First-principles data

A neutral phosphorus-on-indium antisite defect (site 1 of 3) in ordered In₀.₈₇₅Ga₀.₁₂₅P (Fmm2, No. 42) (32-atom host supercell, chemical potentials taken from the elemental phases) was studied in r²SCAN+D3(BJ)-ATM, where its formation energy equals 2.76 eV. A neutral As vacancy in BaMnAs2O8 (C2/m) (36-atom cell, from the pure elements) was studied in HSE (remark: not the ground state; doubtful), where its formation energy equals 8.33 eV. Within HSE, the (11-20) surface of TaMo2CN2 (P-6m2) (7.2 Å film) is found to have a density of states within about 0.2 eV of the Fermi level of 0.368 states/eV per atom. The (001) surface of β-PbO2 (P42/mnm) (8.5 Å film) was studied in r²SCAN, where its surface energy equals 1.37 J/m2. A neutral In vacancy (site 2 of 4) in In9SnBi2 (P4/mmm) (24-atom cell) was studied in r²SCAN, where its density of states within about 0.4 eV of the Fermi level equals 0.503 states/eV per atom. Measurements on CdI2 (P63mc) find a smallest direct gap of 3.8 eV (at an unstated temperature, by optical reflectivity, on a single crystal). Within mBEEF, a two-dimensional structure of cadmium diiodide (CdI₂) (P3̄m1, No. 164) (4-layer) is found to have a calculated smallest direct gap of 3.049 eV. Neutral carbon in an interstitial position in Fe₆ZnInN₂ (Fm3̄m, No. 225) (periodic cell with 40 atoms) was studied in GGA-PBEsol, where its density of states within about 0.4 eV of the Fermi level equals 0.964 states/eV per atom, its spin polarisation near the Fermi level equals -22.08 %, its net spin moment of the cell equals 36.79 μB and its largest spin moment on one atom equals 1.657 μB. Sc6IrAg5 (Cmmm) was studied in optB86b-vdW, where its density of states within about 0.4 eV of the Fermi level equals 0.850 states/eV per atom.